Computed values

Al₄Mn₈Ta₃Ti in #221 was studied in r²SCAN (remark: doubtful), where its magnetic moment equals 1.15 μB per atom.
Within MACE-MPA-0 (machine-learned potential), BaIrPtSi₂ in #119 (remark: doubtful: it relaxed to a cell whose proportions differ from the given one's by over 8%; without LO-TO splitting) is found to have a highest optical phonon frequency at Γ of 311 cm^-1.
O₁₀P₃Sn₂ in #8 was studied in r²SCAN, where its b-axis lattice constant equals 14.59 Å, its c-axis length equals 4.836 Å, its crystal density equals 4.170 g cm⁻³, its nearest-neighbor distance averaged over all atoms equals 1.609 Å and its conventional unit cell angle β equals 99.73 deg.
Within r²SCAN, NNbTa in #8 (ε_biax = -1.5% in the (001) plane) is found to have a calculated E_gap of 0.00 eV.
Within HSE, chalcopyrite magnesium germanium arsenide is found to have a length of lattice vector a of 5.955 Å, a c-axis length of 11.11 Å, a crystal density of 4.162 g cm⁻³, a nearest-neighbor distance averaged over all atoms of 2.480 Å, a shortest Mg–neighbor distance in the first coordination shell of 2.614 Å and a distance from Mg to its farthest first-shell neighbor of 2.614 Å.
Measurements on unstrained Cu2CdGeS4 (Pmn21) find a volume of 19.85 Å³/atom (diffraction). Within PET-OMAD-S (machine-learned potential), wurtzite-stannite copper cadmium germanium sulfide (uniaxial [001] strain of +1.6%) is found to have a V/N of 19.5 Å^3/atom.
Within LDA, Sn2STe in Amm2 is found to have a lowest photon energy hν with α ≥ 10 μm⁻¹ of 0.739 eV, a reflectance (589 nm) of 57.94 %, an index of refraction at 589 nm of 3.901, an imaginary part of the refractive index at 589 nm of 3.616, an index of refraction at 193 nm of 1.073 and an imaginary part of the refractive index at 193 nm of 1.735.
Within r²SCAN, Ag₅Pt₃ in #166 is found to have a calculated E_gap of 0.00 eV.
Within RPA@r2SCAN, ScZrNi4Al2 in P-6m2 is found to have an enthalpy of formation of -0.57 eV atom⁻¹.
CuPtZr₄ in #97 (ε_biax = +2% in the (100) plane) was studied in LAK, where its density of states N(E) averaged over approximately EF ± 0.2 eV equals 0.946 states/eV per atom.
Within GGA-PBEsol, L12 Ni₃Pt in #221 (treated as non-magnetic) is found to have a V/N of 11.5 Å^3/atom.
AlMnNbRh in #216 was studied in MACE-MPA-0 (machine-learned potential), where its compression modulus equals 175 GPa.
Within HSE, Cd₄STe₄Zn in #160 is found to have a calculated Eg^dir of 1.171 eV and a directional harmonic mean hole mass ⟨1/mh*⟩⁻¹ of 0.274 mₑ.
Within LDA, zirconium dichloride in #42 is found to have a calculated Eg^dir of 1.461 eV.
AlY in #63 was studied in SevenNet-0 (machine-learned potential), where its V/N equals 24.2 Å^3/atom.
SSeTe₂Zn₄ in #115 was studied in HSE, where its calculated Eg^dir equals 1.973 eV.